compound  symmetry  case  method  remark  volume [Å³/atom]  measured
CoNi3Si4  R3  -1% biaxial strain in the (0001) plane  MACE-MPA-0 (machine-learned potential)  -  10.9  -
ordered MgSn0.5Ge0.5N2  Pc  -0.75% biaxial strain in the (100) plane  PBE  -  13.0  -
Mo3WS5Se3  P3m1  -  PBE+D3(BJ)  -  18.2  -
MnO  I-4m2  -1.5% biaxial strain in the (001) plane  SevenNet-0 (machine-learned potential)  doubtful: it relaxed to a cell whose proportions differ from the given one's by over 8%  14.0  unstrained MnO (Fm-3m): volume = 10.97 Å³/atom (diffraction)
bcc Sc  -  -  RPBE  -  25.7  Sc (P63/mmc): volume = 24.97 Å³/atom (diffraction)
BaPbZr2O6  Pmm2  -  MACE-MPA-0 (machine-learned potential)  -  15.3  -
ordered SrHf0.5Zr0.5O3  Fm-3m  -  r²SCAN+rVV10  -  14.0  -
Li2PdH4  I4/mmm  -  PBE  -  9.5  -
SnSi3O8  C2/m  -  PBEsol  -  8.9  -
RuTaNbO6  C2/m  -  PBEsol  -  11.3  -
ordered ZnSe0.25S0.75  P-43m  at 15 GPa  Stillinger-Weber (force field)  -  18.3  -
BaTaO3  Pm-3m  -  LDA  -  13.2  -
In6P3As2Sb  P-4m2  -2.4% uniaxial strain along [110]  GFN1-xTB (tight binding)  -  28.0  -
ordered In0.5Ga0.5Se0.5Te0.5  R3m  +3% biaxial strain in the (0001) plane  LDA  -  29.1  -
Cu3Au-type AuAg3  -  -  PBE  -  17.9  -
NbSb2  C2/m  +0.8% biaxial strain in the (010) plane  r2SCAN  -  23.1  unstrained NbSb2 (C2/m): volume = 22.25 Å³/atom (130 K, diffraction)
cubic Mg2Sn  -  -  PET-OMAD-S (machine-learned potential)  -  25.5  volume = 25.80 Å³/atom (diffraction)
ordered WS1.75Te0.25  P3m1  +3% uniaxial strain along [11-20]  PBE+D3(BJ)  -  18.5  -
CdHgZn2S4  Cm  -3% biaxial strain in the (100) plane  PET-MAD-S 1.6 (machine-learned potential)  -  21.7  -
HfVSi4  Amm2  -  PBEsol  -  14.4  -
δ-NbN  -  -  r2SCAN  -  10.7  volume = 10.47 Å³/atom (diffraction)
CdZrN2  R-3m  -  vdW-DF-cx  -  12.7  -
ordered W0.5Mo0.5Al5  P312  -1% biaxial strain in the (0001) plane  MACE-MPA-0 (machine-learned potential)  -  14.9  -
BaGaGeH  P3m1  +3% biaxial strain in the (11-20) plane  PET-OMat-S (machine-learned potential)  -  22.8  -